Simulation summary

Within RPA@r2SCAN, tetragonal Sr4IrRu (P4/mmm) (remark: doubtful: the cell and its end members may not have kept one structure) is found to have a formation energy referenced to the Fm-3m phases of Sr2Ir and Sr2Ru of 10.31 meV per atom. Within HSE06, trigonal NaLiMgTe2 (P3m1) is found to have a computed minimum direct band gap of 2.740 eV. hexagonal YNi2Zn3 (P6/mmm) was studied in HISS, where its computed energy gap equals 0.00 eV. monoclinic Sr2YBiO6 (C2/m) was studied in PBEsol, where its low-frequency dielectric constant equals 28.3. Experiment gives LaNbO4 (C2/c) a volume of 13.85 Å³/atom (diffraction). tetragonal LaNbO4 was studied in r2SCAN, where its V/N equals 14.2 Å³ per atom. Within HSE06, Al2BiSbTe4 (P2/m) (at 1 GPa) is found to have a V/N of 27.1 Å³ per atom. orthorhombic GaAl3N3Sb (Amm2) was studied in PET-OMat-S (machine-learned potential), where its lowest zone-centre optic mode frequency (negative when imaginary) equals 74.58 1/cm. Within HSE06, orthorhombic LaMgZn2 (Amm2) is found to have an E_f of -0.22 eV atom⁻¹. Ta2Co3Cu (R-3m) (+6.75% shear strain between [0001] and [1-100]) was studied in r2SCAN (remark: without LO-TO splitting), where its ω_max(Γ) equals 412 1/cm. Fr3TeS (P-6) was studied in r2SCAN, where its me* equals 0.27 m0. Within r2SCAN, tetragonal YNiSiN (P4/nmm) is found to have an E_f of -1.28 eV atom⁻¹. Within PBEsol, WNi3 (P63/mmc) is found to have an E_f of -0.07 eV atom⁻¹. Within HSE06, cubic TiN (Pm-3m) is found to have a net magnetic moment μ of 0.15 μB/atom. Within r2SCAN, TiHfCAs (P-6m2) is found to have a room-temperature resistivity of 47.1 μΩ-cm. Within r2SCAN, monoclinic FrAgF5 (C2/m) is found to have a b of 4.216 Å, a lattice constant c of 7.017 Å, a mass per unit volume of 5.438 g/cc, a mean nearest-neighbor separation of 2.133 Å and a lattice parameter β (conventional cell) of 128.4 °. Experimentally, Ag (fcc, Fm-3m) has a resistivity of 1.63 μΩ cm. 2H-Ag was studied in PBEsol, where its room-temperature resistivity equals 2.0 μΩ-cm. Within r2SCAN+D3(BJ), monoclinic GeSnO4 (Cc) (remark: without LO-TO splitting) is found to have an ω_max(Γ) of 938 1/cm. Within SCAN, orthorhombic HfNbNiSi3 (Amm2) (remark: doubtful: it includes the strain energy of another functional's geometry) is found to have an E_f of -0.44 eV atom⁻¹. Within PET-MAD-S 1.6 (machine-learned potential), MgRuTe (F-43m) is found to have an E_f of -0.11 eV atom⁻¹. orthorhombic MgHg4STe4 (Imm2) (-1% uniaxial strain along [001]) was studied in r2SCAN, where its a-axis lattice constant equals 4.568 Å, its b equals 4.593 Å, its lattice constant c equals 31.21 Å, its mass per unit volume equals 6.945 g/cc, its mean nearest-neighbor separation equals 2.740 Å and its minimum first-shell coordination distance d_min of Hg equals 2.654 Å. Within HISS, trigonal LiPd2Au9 (P-3m1) is found to have a V/N of 16.7 Å³ per atom. Within HSE06, rhombohedral Cd3Zn2S4Te (R3m) is found to have a computed minimum direct band gap of 1.159 eV. tetragonal W2RuIr (I4/mmm) was studied in PBEsol, where its average DOS within approximately ±0.2 eV of the Fermi level equals 0.760 states/eV per atom, its ⟨vF⟩ equals 6.005 10⁵ m/s, its arithmetic mean of the Voigt and Reuss shear moduli equals 170.5 GPa, its E_VRH equals 439.6 GPa, its elastic stiffness c11 equals 477.9 GPa and its elastic stiffness c12 equals 293.9 GPa. Within PET-OMat-S+D3(BJ) (machine-learned potential), NaBO2 (Cmc21) (+3% uniaxial strain along [010]) (remark: doubtful: it relaxed to a cell whose proportions differ from the given one's by over 8%) is found to have a lowest zone-centre optic mode frequency (negative when imaginary) of 21.41 1/cm.